crystal  symmetry  system  experiment  method  remark  result
HfTi2N3  #12  -  -  SevenNet-l3i5 (machine-learned potential)  -  ΔE vs. P2/m order -1.535 meV per atom
Al2NP  #156  under biaxial strain of -1% in the (0001) plane  -  GGA-PBEsol  -  cell volume per atom 14.8 Å³ per atom
Ga2YN3  #71  keeping the Sc2YN3 lattice  -  HSE  doubtful: the step to a band edge, which was taken from another method's bands, may not hold here  computed energy band gap 0.92 eV
face-centered cubic Pd  -  +1% strain applied along the [111] axis  unstrained Pd (Fm-3m): volume 14.71 Å³/atom (diffraction)  MEAM (force field)  -  cell volume per atom 14.8 Å³ per atom
Ta2Nb3C5  #187  -  -  GGA-PBEsol  -  cell volume per atom 11.3 Å³ per atom
Al3PAs2  #156  keeping the Ga3PAs2 lattice  -  GFN1-xTB (tight binding)  -  K_0 42 GPa
GeSi4C5  #160  keeping the SnSi4C5 lattice  -  GGA-PBEsol  -  average nearest-neighbor distance ⟨d_NN⟩ 1.936 Å; Ge-site bond length averaged over the 4 nearest neighbours 1.989 Å
InGaSb2  #186  at a pressure of 2 GPa  -  r²SCAN+rVV10  -  density of electronic states g(E) within roughly 0.2 eV on either side of the Fermi level 0.432 states/eV per atom
Hf4Si3Ge  #10  at a pressure of 10 GPa  -  GGA-PBEsol  -  cell volume per atom 16.1 Å³ per atom
BeFeNi2  #123  -  -  GGA-PBE  -  density of electronic states g(E) within roughly 0.2 eV on either side of the Fermi level 0.531 states/eV per atom; spin polarisation near the Fermi level -24.01 %; max. atomic spin moment m_s 2.599 μ_B
Cd2SeTe  #160  +3% biaxial strain in (0001), no Poisson relaxation  -  SevenNet-l3i5 (machine-learned potential)  -  strain energy per atom 15.30 meV per atom; ⟨σ_∥⟩ (tension positive) 2.325 GPa
TaW5Mo2  #6  under biaxial strain of -1% in the (010) plane  -  EAM (force field)  -  cell volume per atom 15.9 Å³ per atom
Cs2YAgF6  Fm-3m  +3% biaxial strain in the (110) plane  -  r²SCAN  -  total (electronic + ionic) dielectric constant 11.9
FeCu  P4/mmm  -  -  PET-OMat-S (machine-learned potential)  -  cell volume per atom 11.8 Å³ per atom
Nb3V3S8  #6  -  -  MACE-MPA-0 (machine-learned potential)  -  G_H 47.61 GPa; aggregate Young's modulus Y (VRH) 116.8 GPa; VRH Poisson's ratio 0.227; longitudinal acoustic velocity (polycrystalline average) 5.496 km s⁻¹; transverse wave speed c_T in a polycrystalline solid 3.265 km s⁻¹; Debye temperature (elastic) 408.6 K
Zr4S5Se3  #8  -  -  MACE-MPA-0 (machine-learned potential)  -  minimum optical phonon frequency ω_min at the Γ point (imaginary modes negative) 31.79 cm-1
PtIr7Ge7Si  #8  -  -  r²SCAN  -  cell volume per atom 15.5 Å³ per atom
CuBiSeCl2  Cmcm  -  CuBiSeCl2 (Pnma): band gap 1.33 eV (powder, 300 K, diffuse reflectance)  PBEsol+D3(BJ)  -  computed minimum direct band gap 0.509 eV
CaMg7Si4  #215  -  -  PET-OMAD-S+D3(BJ) (machine-learned potential)  -  heat of formation -0.19 eV atom⁻¹
WSiGe  P3212  -  -  GGA-PBEsol  without LO-TO splitting  highest phonon wavenumber at q = 0 (without LO–TO splitting) 359 cm-1
HfTiMo2Si4  #25  -  -  r²SCAN+rVV10  doubtful: it includes the strain energy of another functional's geometry  heat of formation -0.32 eV atom⁻¹
TaSnS4  -  nanosheet, in-plane strain: -1.2%, biaxial  -  LDA  -  WF 5.60 eV
SnGeSi2O8  #44  +1% strain applied along the [010] axis  -  r²SCAN  -  a 6.152 Å; unit-cell parameter b 6.370 Å; lattice constant c 5.725 Å; volumetric mass density 5.558 g/cm³; average nearest-neighbor distance ⟨d_NN⟩ 1.802 Å; minimum distance from Ge to its nearest neighbors 1.878 Å
Na3WN3  Cc  +1.5% biaxial strain in the (010) plane, other dimensions held  -  GGA-PBE  -  average nearest-neighbor distance ⟨d_NN⟩ 2.117 Å; minimum distance from Na to its nearest neighbors 2.389 Å; distance from sodium to the furthest atom in its first coordination sphere 2.894 Å